[ωB97X] TiSnPtS₆ in P3m1, (0001) biaxial strain, ε = -1.6%: calculated smallest direct gap = 5.700 eV
[OFR2] Rh₂Co₃ in I4/mmm, external pressure of 6 GPa: net magnetic moment = 1.08 μB/atom
[PBEsol] MgPb₃SnS₅ in R3m: formation energy = -0.68 eV/atom
[PBEsol] Ni₃PtCu₃ in R3m: volume = 11.7 Å³/atom
[SevenNet-0 (machine-learned potential)] Ru₂CoNiSi₄ in Cmmm, (010) biaxial strain, ε = +0.5%: volume = 12.1 Å³/atom
[PET-OMAD-S (machine-learned potential)] HfNi₂Si₂ in I4/mmm, uniaxial [110] strain of +0.5%: volume = 13.3 Å³/atom
[LDA+U] SrMnCl4 in P2/m: net magnetic moment = 0.83 μB/atom
[PBEsol] CoTi₂S₄ in C2/m: density = 4.534 g/cm³, mean distance to the nearest neighbour = 2.305 Å, lattice constant a = 12.29 Å, lattice constant b = 3.312 Å, lattice constant c = 5.712 Å, β of the conventional cell = 116.9 °; vs measured: b = 3.404 Å (neutron powder diffraction, on the paper's own axes)
[PET-MAD-S 1.6 (machine-learned potential)] WMoGeSi₃ in P4mm, +2.25% equibiaxial strain in (001), other strain components zero: energy relative to the unstrained cell = 18.84 meV/atom, mean in-plane stress, positive in tension = 9.431 GPa
[rev-vdW-DF2] rock salt indium mononitride: volume = 13.1 Å³/atom; vs measured: InN (P63mc): volume = 15.39 Å³/atom (diffraction)
[LDA] Ti5Al11 in P4mm: density of states within about 0.4 eV of the Fermi level = 0.482 states/eV per atom
[MACE-MPA-0 (machine-learned potential)] Ti₆IrCo in I4/mmm: lowest optical phonon at the zone centre (negative if imaginary) = 123.9 cm⁻¹
[HSE06] Pt3Cu2 in R-3m, at 10 GPa: calculated band gap = 0.00 eV
[HSE06] tetragonal SrSnO3 in I4/mcm, -3% biaxial strain in the (001) plane: lattice constant a = 5.505 Å, lattice constant c = 8.404 Å, density = 6.632 g/cm³, mean distance to the nearest neighbour = 2.135 Å, shortest distance from O to its first shell of neighbours = 2.004 Å, longest distance from O to its first shell of neighbours = 2.101 Å; vs measured: unstrained SrSnO3 (perovskite, Pnma): density = 6.434 g/cm³ (from unit-cell volume)
[revTPSS] scheelite lutetium vanadate: calculated band gap = 2.64 eV; vs measured: LuVO4 (I41/amd): band gap = 3.79 eV (normal-incidence reflectance maximum)
[MACE-MPA-0 (machine-learned potential)] Sr₃Ga₃Ge₂TaO₁₄ in P321: bulk modulus = 86 GPa
[PET-OMAD-S (machine-learned potential)] NbMoIr₆ in P6̄m2: elastic constant C44 = 160.2 GPa, Poisson's ratio (Hill average) = 0.276, longitudinal speed of sound in a polycrystal = 5.464 km/s, transverse speed of sound in a polycrystal = 3.038 km/s, elastic Debye temperature = 414.1 K
[PBEsol] HfSn2ZrS8 in C2/m: hole mass (harmonic mean over directions) = 0.340 m_e
[PBEsol+DMFT] Fe₁₃Ga₃ in Amm2: largest lasting moment of a d shell in the paramagnet = 2.291 μB, largest instantaneous moment of a d shell = 2.590 μB
[GFN1-xTB (tight binding)] 87R-carborundum: mean electron effective mass = 0.62 m_e; vs measured: SiC (alpha, wurtzite, P63mc): electron mass = 0.6 m_e (300 K)
[PBEsol] Pd₈TeSe in C2, (001) biaxial strain, ε = +2%: volume = 15.8 Å³/atom
[PBEsol+D3(BJ)] C₂₂H₁₈O₂ in P1̄ (remark: doubtful): hole mass (harmonic mean over directions) = 4.194 m_e
[PBEsol] Ba₂CuAg₃O₄ in C2/m, (001) biaxial strain, ε = -1.2%: calculated band gap = 1.75 eV
[r2SCAN] TiTaCu₅Pt in Pmm2, (001) biaxial strain, ε = -2.4%: lattice constant a = 2.610 Å, lattice constant b = 4.291 Å, lattice constant c = 9.498 Å, density = 11.58 g/cm³, mean distance to the nearest neighbour = 2.595 Å, shortest distance from Ta to its first shell of neighbours = 2.610 Å
[LDA] SnPbAs₂ in R3m, cell parameters taken from SnSbAs₂: calculated band gap = 0.00 eV
[SCAN] Y₃ZrRh₄ in P4/mmm (remark: doubtful: it includes the strain energy of another functional's geometry): formation energy = -0.94 eV/atom
[PBEsol+DMFT] LaVO3 in Imma, on the lattice of LaCrO3: largest lasting moment of a d shell in the paramagnet = 1.877 μB, largest instantaneous moment of a d shell = 2.122 μB
[r2SCAN] Ga₆As₅Sb in Pm: volume = 23.8 Å³/atom
[TPSS] Al6Si5 in R-3c, +2% uniaxial strain along [0001]: volume = 19.4 Å³/atom
[PET-OMat-S (machine-learned potential)] cubic trihafnium tetranitride, uniaxial [111] strain of -1.2%: energy relative to the unstrained cell = 1.464 meV/atom, uniaxial stress, positive in tension = -3.608 GPa
[SevenNet-0 (machine-learned potential)] Cs₂CeI₆ in P3̄m1: volume = 50.8 Å³/atom
[WC] LaCu₃O₄ in Pm3̄n, external pressure of 8 GPa: density of states within about 0.4 eV of the Fermi level = 0.391 states/eV per atom